With PET-OMAD-S+D3(BJ) (machine-learned potential), we obtain for příbramite (CuSbSe2) (Pnma, #62) a formation energy per atom of -0.2 eV per atom. Experimentally, CuSbSe2 (Pnma) has a formation enthalpy of -98.4 kJ/mol (at 298 K, by electromotive force measurements). With PBE, we obtain for AlB3Sb4 (P-6m2, #187) (remark: doubtful: it includes the strain energy of another functional's geometry) a formation energy per atom of 1.0 eV per atom. With PBEsol, we obtain for BaSrTi2O6 (Imm2) a formation energy per atom of -3.3 eV per atom. Calculations on Co2NiAl6 (P-3m1, #164) with PBE yield a formation energy per atom of -0.3 eV per atom. Calculations on PbMnF5 (C2/c, #15) with PBE+U yield a formation energy per atom of -2.8 eV per atom. Calculations on zinc blende ZnO with MACE-MPA-0+D3(BJ) (machine-learned potential) yield a formation energy per atom of -1.6 eV per atom. In experiments on ZnO (zincite, P63mc), the formation enthalpy is -348.3 kJ/mol, or -1.805 eV/atom (298 K). With r²SCAN, we obtain for InSc2N3 (P-3m1) a formation energy per atom of -1.4 eV per atom. With MACE-MPA-0 (machine-learned potential), we obtain for TaTi3 (Fm-3m, #225) a formation energy per atom of 0.1 eV per atom. Calculations on Co2Ir2GeSi3 (Pm, #6) with PBEsol yield a formation energy per atom of -0.6 eV per atom. With PBE, we obtain for CuPt-ordered GaAlAs2 (remark: doubtful: it includes the strain energy of another functional's geometry) a formation energy per atom of -0.2 eV per atom. With LDA, we obtain for MgZnSe2 (R-3m, #166) a formation energy per atom of -0.8 eV per atom. With PBE, we obtain for La2YLuO6 (Pm, #6) a formation energy per atom of -3.4 eV per atom.